When Hg₃MgGe₂Se₈ (space group C2) (biaxially strained by +1.6% in the (001) plane) is calculated with PBE, the hole mass (harmonic mean over directions) is 0.244 m_e, the energy relative to the unstrained cell is 2.487 meV/atom and the mean in-plane stress, positive in tension is 0.928 GPa.

When AgSbS₂ (space group R3m) is calculated with PBE, the hole mass (harmonic mean over directions) is 0.650 m_e, the shear modulus (Hill average) is 14.14 GPa, the Young's modulus (Hill average) is 38.96 GPa, the elastic constant C11 is 70.90 GPa and the elastic constant C12 is 33.37 GPa.

We ran vdW-DF-cx on Au₃CsO₂ (space group P3̄m1) (biaxially strained by -2.25% in the (101̄0) plane) (remark: doubtful: it relaxed to a cell whose proportions differ from the given one's by over 8%) and found that its hole mass (harmonic mean over directions) is 0.423 m_e, its energy relative to the unstrained cell is 3.090 meV/atom and its mean in-plane stress, positive in tension is -1.021 GPa.

We ran r²SCAN on 3R-AlCuO₂ (ε_biax = +1.6% in the (0001) plane, all other strains zero) (remark: doubtful) and found that its hole mass (harmonic mean over directions) is 2.934 m_e. When unstrained AlCuO2 (delafossite 3R, R-3m) is measured, the hole mass is 0.6 m_e (single crystal, in the basal plane, 300 K, ARPES).

When ZnCa₃O₄ (space group Pmm2) is calculated with PBEsol (remark: doubtful), the hole mass (harmonic mean over directions) is 1.415 m_e.

We ran r²SCAN on Ti2N2O (space group Cmc21) (-3% biaxial strain in the (100) plane) and found that its hole mass (harmonic mean over directions) is 2.312 m_e.

When SnSiO₄ (space group C2) (under an applied pressure of 4.5 GPa) is calculated with PBE (remark: doubtful), the hole mass (harmonic mean over directions) is 6.258 m_e.

We ran PBE on CeSrO₃ (space group P3m1) (biaxially strained by -2% in the (0001) plane) (remark: doubtful) and found that its hole mass (harmonic mean over directions) is 4.445 m_e.

When ScInO₃ (space group R32) is calculated with WC (remark: doubtful), the hole mass (harmonic mean over directions) is 1.462 m_e.

When a two-dimensional (2D) nanosheet of SnSSe is calculated with r²SCAN, the hole mass (harmonic mean over directions) is 0.399 m_e.

We ran r²SCAN on Ga₄I₇ (space group R3̄m) (with the lattice vectors of Ga₄Br₇) and found that its hole mass (harmonic mean over directions) is 0.722 m_e.

We ran WC on HfZr3O8 (space group Amm2) (at 5 GPa) (remark: doubtful) and found that its hole mass (harmonic mean over directions) is 1.624 m_e.

When Al2Ga2P2AsSb (space group Cm) is calculated with PBEsol, the hole mass (harmonic mean over directions) is 0.188 m_e.

When Si5GeN8 (space group Cc) (+2% biaxial strain in the (001) plane) is calculated with LDA, the hole mass (harmonic mean over directions) is 1.299 m_e.

When NiWO4 (space group P2/c) (+1.5% biaxial strain in the (001) plane) is calculated with PBE, the hole mass (harmonic mean over directions) is 2.519 m_e, the largest spin moment on one atom is 1.567 μB, the energy relative to the unstrained cell is 3.507 meV/atom and the mean in-plane stress, positive in tension is 3.667 GPa. In the lab, NiWO4 (P2/c) shows an ordered moment of 2.25 μB (for Ni, by neutron diffraction, on a single crystal).

We ran r²SCAN on Hf₂ZrPb₃O₉ (space group P4/mmm) (remark: doubtful) and found that its hole mass (harmonic mean over directions) is 0.502 m_e.

When ZnCd₃Se₄ (space group P3m1) ([112̄0]–[11̄00] shear strain: +4.5%) is calculated with PBE, the hole mass (harmonic mean over directions) is 0.174 m_e, the energy relative to the unstrained cell is 2.705 meV/atom and the shear stress is 0.683 GPa.

When ZnCdSSe (space group P3m1) (+3.6% strain applied along the [0001] axis) is calculated with PBEsol, the hole mass (harmonic mean over directions) is 0.198 m_e, the energy relative to the unstrained cell is 8.542 meV/atom and the uniaxial stress, positive in tension is 3.395 GPa.

When Al₃InO₆ (space group Cm) (biaxially strained by -1% in the (001) plane) is calculated with PBE+D3(BJ), the hole mass (harmonic mean over directions) is 2.463 m_e, the energy relative to the unstrained cell is 1.721 meV/atom and the mean in-plane stress, positive in tension is -2.513 GPa.

When Pb2Sn4SSe5 (space group Cm) is calculated with SCAN (remark: doubtful: the gap is so narrow that the bands may be inverted), the hole mass (harmonic mean over directions) is 0.132 m_e.

We ran GFN1-xTB (tight binding) on zinc-blende GeC (space group F-43m) (-2.25% biaxial strain in the (110) plane, other dimensions held) and found that its hole mass (harmonic mean over directions) is 0.478 m_e, its energy relative to the unstrained cell is 16.47 meV/atom and its mean in-plane stress, positive in tension is -9.937 GPa.

We ran AM05 on Al₅InSb₆ (space group P31m) (biaxially strained by -1.2% in the (101̄0) plane) and found that its hole mass (harmonic mean over directions) is 0.189 m_e, its energy relative to the unstrained cell is 2.852 meV/atom and its mean in-plane stress, positive in tension is -1.263 GPa.

We ran r²SCAN on Sr2ZrHfO6 (space group P4/mmm) (at 4 GPa) (remark: doubtful) and found that its hole mass (harmonic mean over directions) is 1.239 m_e.

We ran LDA (VWN) on wurtzite CdSe (biaxially strained by +1.2% in the (0001) plane) (remark: doubtful: the gap is so narrow that the bands may be inverted) and found that its hole mass (harmonic mean over directions) is 0.078 m_e. Experimentally, unstrained CdSe (P63mc) has a hole mass of 0.6 m_e.